Computed values

Q: What does PET-MAD-S 1.6+D3(BJ) (machine-learned potential) give for C8H7NO2 (space group P21) (at 1 GPa)?
A: The atomic volume is 8.7 Å3/atom.
In experiments on C8H7NO2 (P21) at ambient pressure, the volume is 9.86 Å³/atom (110 K, diffraction).